Simulation summary

We ran r2SCAN+rVV10 on Ca3GaO (space group Pm-3m) (-1.6% biaxial strain in the (001) plane) (remark: doubtful: the k-mesh, or the interpolation on it, may be too coarse) and found that its E(ε) − E(0) is 4.417 meV atom⁻¹ and its half-trace of the in-plane stress tensor (compression negative) is -1.742 GPa. We ran rVV10 on Ag2TeI6 (space group R-3) and found that its formation energy is -0.51 eV/atom. We ran r2SCAN on monoclinic TiTaAl2 (space group P2/m) and found that its formation energy is -0.15 eV/atom. When ZrIr2In (space group I4/mmm) is calculated with PBEsol (remark: without LO-TO splitting), the highest phonon wavenumber at q = 0 (without LO–TO splitting) is 222 cm-1. We ran r2SCAN on cubic TiCoBi (space group F-43m) and found that its bulk modulus is 136 GPa. When rhombohedral Li2NiO2 (space group R-3m) is calculated with PBEsol, the formation energy is -1.29 eV/atom. We ran HSEsol+SOC on monoclinic PbSnSSe (space group P2/m) (+0.8% equibiaxial strain in (010)) and found that its computed smallest direct gap is 0.223 eV, its E(ε) − E(0) is 1.921 meV atom⁻¹ and its half-trace of the in-plane stress tensor (compression negative) is 1.308 GPa. When 1T-SnSe2 (space group P-3m1) (+4.5% uniaxial strain along [11-20], other dimensions held) is calculated with TASK, the computed energy band gap is 1.04 eV. In the lab, unstrained SnSe2 (1T layered hexagonal (trigonal), P-3m1) shows a band gap of 1.0 eV (optical absorption). We ran HSEsol on cubic Ru4Cu3NiP4 (space group P-43m) and found that its bulk modulus is 235 GPa. When Ti5Nb (space group P-62m) is calculated with r2SCAN+rVV10, the formation energy is 0.06 eV/atom. When rhombohedral Mg3HgSe2Te2 (space group R3m) is calculated with r2SCAN (remark: without LO-TO splitting), the highest phonon wavenumber at q = 0 (without LO–TO splitting) is 306 cm-1. We ran PBEsol on hexagonal BaCuSn (space group P63/mmc) and found that its ab-plane ρ × λ is 11.43 10⁻¹⁶ Ω m², its ρλ along the c-axis is 49.85 10⁻¹⁶ Ω m², its Poisson's ratio (Hill) is 0.330, its aggregate compressional wave velocity VP is 3.347 km/s, its transverse elastic wave velocity in the polycrystal is 1.687 km/s and its Debye temperature derived from elastic moduli is 183.5 K. When tetragonal CsKSe (space group P42/mmc) is calculated with r2SCAN, the lowest zone-center optical phonon frequency (negative if imaginary) is 46.04 cm-1. We ran PBE0 on monoclinic K2HfCl2I4 (space group C2/m) and found that its computed energy band gap is 3.88 eV. When orthorhombic Mg2Cd2Se3S (space group Pmm2) is calculated with PET-OMat-S (machine-learned potential), the formation energy is -0.86 eV/atom. When orthorhombic MgHgZn2O4 (space group Pmm2) is calculated with LDA (remark: doubtful: the gap is so narrow that the bands may be crossed or inverted), the computed smallest direct gap is 0.137 eV. We ran PET-MAD-S 1.6 (machine-learned potential) on orthorhombic Ta2NbV2 (space group Amm2) and found that its transverse elastic wave velocity in the polycrystal is 1.797 km/s and its Debye temperature derived from elastic moduli is 237.9 K. When tetragonal ZnIn2Se4 (space group P-42m) (+2% (001) biaxial strain, out-of-plane dimension fixed) is calculated with HSE06, the computed smallest direct gap is 1.700 eV, the E(ε) − E(0) is 5.687 meV atom⁻¹ and the half-trace of the in-plane stress tensor (compression negative) is 1.578 GPa. When unstrained ZnIn2Se4 (alloy, I-42m) is measured, the smallest direct gap is 1.82 eV. We ran LDA on orthorhombic HgCd3O4 (space group Pmmm) and found that its computed energy band gap is 0.00 eV. We ran mBJ on Rb2NaIrO6 (space group Fm-3m) (remark: doubtful) and found that its hole effective mass mh* harmonically averaged over directions is 4.118 m₀. We ran PBEsol on tetragonal K2SrMgP2 (space group P-4m2) and found that its computed energy band gap is 1.21 eV. We ran PET-MAD-S 1.6 (machine-learned potential) on tetragonal Mg4HgO5 (space group I4/m) and found that its bulk modulus is 146 GPa. When Ti4W3Al (space group Pmmm) is calculated with PBEsol, the Debye temperature derived from elastic moduli is 328.9 K. We ran SCAN on NiAs-type ScTe (space group P63/mmc) and found that its atomic volume is 25.6 Å3/atom. When monoclinic CsCl2 (space group C2/m) (keeping the CsBr2 lattice) is calculated with PBE0, the computed energy band gap is 4.99 eV. When Au3Ag2 (space group C2/m) (+1.2% biaxial strain in the (001) plane) is calculated with PBEsol, the atomic volume is 17.0 Å3/atom. When rhombohedral MgZrO3 (space group R32) is calculated with PBEsol, the formation energy is -3.09 eV/atom. We ran SevenNet-l3i5 (machine-learned potential) on hexagonal Ti6CSb2 (space group P-62m) and found that its atomic volume is 16.3 Å3/atom. We ran PBEsol on trigonal RbZnBiF6 (space group P312) (remark: without LO-TO splitting) and found that its highest phonon wavenumber at q = 0 (without LO–TO splitting) is 426 cm-1. When trigonal LaAl2Si2 (space group P-3m1) (+1% equibiaxial strain in (0001)) is calculated with r2SCAN, the atomic volume is 22.1 Å3/atom. We ran rev-vdW-DF2 on tetragonal HfAg5 (space group P4/mmm) and found that its density of states within about 0.4 eV of the Fermi energy is 0.512 states/eV per atom. We ran PBEsol on SiS2 (space group Pna21) (+0.75% biaxial strain in the (001) plane) and found that its atomic volume is 21.8 Å3/atom. Experiment gives unstrained SiS2 (I-42d) a volume of 21.34 Å³/atom (diffraction).